DFT results

Au4SnSb (C2/m) by PET-OMAD-S (machine-learned potential) → K$_0$ 102 GPa
Zn5Se3Te2 (C2/m), on the lattice of Sn5Se3Te2 by r²SCAN → mean NN distance 2.423 Å, average of the 6 shortest interatomic distances from the Zn site 2.960 Å
ZrTaNb2Ge2 (P4mm) by r²SCAN → E$_{form}$ -0.54 eV/atom
BaZn$_2$Ge$_2$ (Fmmm, orthorhombic) by HSE12s → density of electronic states g(E) within roughly 0.2 eV on either side of the Fermi level 0.165 states/eV per atom
Pd$_2$CuAl (I4/mmm, tetragonal) by DFT-LDA → E$_{form}$ -0.66 eV/atom
NaScBi$_2$O$_6$ (R3, rhombohedral), +1.5% biaxial strain in the (0001) plane by HSE → calculated band gap 1.62 eV
B5Bi2As2Sb (R3m) by GGA-PBEsol → lowest zone-center optical phonon frequency (negative if imaginary) 49.75 cm^-1
MnCu$_5$ (Cmmm, orthorhombic) by r²SCAN → E$_{form}$ -0.01 eV/atom
β-PbO2 (P42/mnm) by HSE → calculated band gap 0.37 eV; vs experiment: optical gap 1.7 eV (β)
Y2RuNiZn (Imm2) by HSE → atomic volume 19.1 Å³ per atom
Ir$_2$GaAl (P4/mmm, tetragonal) by r²SCAN → basal-plane ρ$_e$-ph at room temperature 7.864 μΩ cm, c-axis electron-phonon resistivity at room temperature 9.198 μΩ cm, total EPC strength λ 0.174, electron mean free path at room temperature 38.13 nm
CdHg$_2$Zn$_2$S$_5$ (I$\bar{4}$m2, tetragonal) by HSE → atomic volume 23.3 Å³ per atom
AlSiSe (R$\bar{3}$m, rhombohedral) by AFQMC → E$_{coh}$ 4.263 eV/atom
PbMg3TeSSe2 (Cm, monoclinic) by PBEsol+D3(BJ) → calculated minimum direct band gap 2.147 eV
KRb2Cu3P2 (R-3m, no. 166) by HSE → atomic volume 25.9 Å³ per atom
Gd2S3-type Sc$_2$O$_3$ by vdW-DF3-opt2 → atomic volume 10.3 Å³ per atom; vs experiment: Sc2O3 (Ia-3): volume 11.80 Å³/atom (diffraction)
Mg$_4$SSe$_3$ (Pm$\bar{3}$m, cubic), -0.5% uniaxial strain along [001] by vdW-DF2 → E$_{strain}$ 0.142 meV per atom, uniaxial stress (+ tensile, − compressive) -0.419 GPa
Zr8LiPdAg2 (I4/mmm) by HSE12 → calculated band gap 0.00 eV
AlB2-type CaSi2 (P6/mmm), at 2.5 GPa by HSE → atomic volume 19.6 Å³ per atom; vs experiment: CaSi2 (P-3m1) at ambient pressure: volume 22.25 Å³/atom (diffraction)
HfZr$_3$C$_4$ (Pm$\bar{3}$m, cubic) by OFR2 → E$_{form}$ -1.08 eV/atom
In4Sn3Pb (C222) by HSE → E$_{form}$ 0.06 eV/atom
Fr$_2$KIBr$_2$ (C2/m, monoclinic) by PET-MAD-S 1.6 (machine-learned potential) → arithmetic mean of the Voigt and Reuss shear moduli 5.08 GPa, E$_{VRH}$ 12.93 GPa, maximum zone-centre vibrational frequency of the computational cell 115.7 cm^-1, formation energy referenced to the P$\bar{3}$m1 phases of Fr$_2$KI$_3$ and Fr$_2$KBr$_3$ 6.235 meV per atom, Poisson's ratio (Hill) 0.271, polycrystalline longitudinal elastic wave velocity v$_l$ 1.927 km/s
K$_3$RbAu$_2$Sb$_2$ (Pm, monoclinic) by HISS → calculated band gap 1.56 eV
Ni3In2Ge (P6/mmm) by DFT-LDA → density of electronic states g(E) within roughly 0.2 eV on either side of the Fermi level 0.566 states/eV per atom
SrOBr (C2/m), at 3 GPa by HSE06+D3 → atomic volume 21.6 Å³ per atom
Ni$_4$Ag (R$\bar{3}$m, rhombohedral), on the lattice of Pd4Ag by HSE → magnetic moment 0.77 μ_B/atom
KO$_2$F$_2$ (C2/m, monoclinic) by GGA-PBEsol → density of electronic states g(E) within roughly 0.2 eV on either side of the Fermi level 0.638 states/eV per atom
LaZrCo2Si2 (P-3m1), -3% biaxial strain in the (0001) plane, other dimensions held by r²SCAN (remark: doubtful: two programs disagree under PBEsol) → shortest center-to-vertex distance in the Zr coordination polyhedron 2.611 Å
CaZnO$_2$ (Cmcm, orthorhombic) by GGA-PBEsol → calculated minimum direct band gap 2.245 eV
Zr$_5$Pt$_3$ (P$\bar{4}$m2, tetragonal) by GGA-PBEsol → single-crystal elastic constant C33 327.0 GPa, single-crystal elastic constant C44 48.02 GPa, Poisson's ratio (Hill) 0.331, polycrystalline longitudinal elastic wave velocity v$_l$ 4.599 km/s, v$_t$ (polycrystal) 2.314 km/s, Debye temperature from elastic wave velocities 291.7 K; vs experiment: Zr5Pt3 (P63/mcm): Debye temperature 190 K (from the heat capacity, on a polycrystal)
ScNiSn (F-43m) by MS2 → atomic volume 19.0 Å³ per atom; vs experiment: ScNiSn (Pnma): volume 18.03 Å³/atom (diffraction)
Ba$_2$Cu$_3$AgO$_4$ (C2/m, monoclinic), at 3 GPa by r2SCAN+rVV10 → atomic volume 16.0 Å³ per atom